Relaxed structures from a DFT study of Ag on Te's site in TeO2 (P41212)

They can include metastable forms and reference structures, such as a clean host or a free molecule. Learned potentials proposed many of the starting structures, and made any amorphous part.

A periodic cell (AgO32Te15, charge +1), relaxed in r2SCAN with forces of up to 0.23 eV/Å left:
48
Lattice="-9.6885 0 0 0 -9.6885 0 -4.8443 -4.8443 7.7035" pbc="T T T"
Ag -9.34 -9.337 0.003
Te -9.507 -4.755 0.03
O -7.902 -1.169 0.351
O -3.046 -5.9 0.484
O -3.295 -1.215 0.487
O -8.142 -6.222 0.794
O -4.233 -8.253 1.313
O -8.987 -3.564 1.412
O -4.235 -3.66 1.476
Te -7.477 -2.187 1.846
Te -2.563 -7.064 1.877
Te -2.659 -2.327 1.865
Te -7.42 -7.218 2.209
O -1.497 -10.305 2.344
O -9.094 -8.757 2.299
O -6.128 -10.328 2.413
O -10.752 -5.638 2.377
O -5.996 -5.686 2.535
O -3.763 -11.505 3.328
O -8.638 -11.282 3.285
O -3.53 -6.324 3.394
Te -9.964 -9.838 3.634
O -8.344 -6.488 3.676
Te -5.02 -9.865 3.851
Te -9.793 -4.948 3.852
O -11.337 -3.501 4.028
Te -4.993 -5.116 4.074
O -11.169 -8.375 4.312
O -6.656 -8.603 4.376
O -6.438 -3.791 4.419
O -10.527 -10.842 5.172
O -5.486 -10.97 5.292
O -10.482 -5.907 5.326
O -5.459 -6.339 5.362
O -3.913 -4.248 5.413
Te -12.065 -12.268 5.496
Te -7.17 -7.501 5.84
Te -11.907 -7.406 5.828
Te -7.029 -12.323 5.862
O -8.504 -9.079 6.224
O -8.408 -4.141 6.292
O -13.098 -9.074 6.392
O -11.07 -12.99 6.911
O -6.061 -8.14 7.219
O -10.744 -7.888 7.221
O -6.014 -12.744 7.358
Te -9.598 -14.352 7.675
Te -9.582 -9.581 7.701
